Calculated properties

## Nb8CN7 (space group C2/m)
GGA-PBEsol results
volume: 10 Å³ per atom

## VWGe$_4$ (space group Pmc2$_1$)
r²SCAN results
volume: 15 Å³ per atom

## InTe (space group C2/m)
revPBE+D3(BJ) results
remark: doubtful: it relaxed to a cell whose proportions differ from the given one's by over 8%
volume: 30 Å³ per atom
experiment: InTe (Fm-3m): volume 29.22 Å³/atom (diffraction)

## Ba$_4$Zr$_3$SnO$_{12}$ (space group P4/mmm)
MACE-MPA-0 (machine-learned potential) results
volume: 15 Å³ per atom

## Ni4SiTb (space group #65)
PET-OMat-S (machine-learned potential) results
volume: 14 Å³ per atom

## LuSbBi (space group C2)
GGA-PBEsol results
volume: 27 Å³ per atom

## Cu2PdSn (space group Fm-3m)
DFT-LDA results
volume: 14 Å³ per atom

## MoSn$_3$S$_8$ (space group R$\bar{3}$m)
MACE-MPA-0 (machine-learned potential) results
volume: 23 Å³ per atom

## TiRuPtSi$_2$ (space group I$\bar{4}$m2)
GGA-PBE results
volume: 15 Å³ per atom

## InGaAlP3 (space group P3m1)
GGA-PBEsol results
volume: 22 Å³ per atom

## CoPtPdNi (space group Cmmm), +0.5% uniaxial strain along [001]
EAM (force field) results
volume: 13 Å³ per atom

## In2GaAlO6 (space group P-6m2), +2% biaxial strain in the (11-20) plane
GGA-PBEsol results
volume: 11 Å³ per atom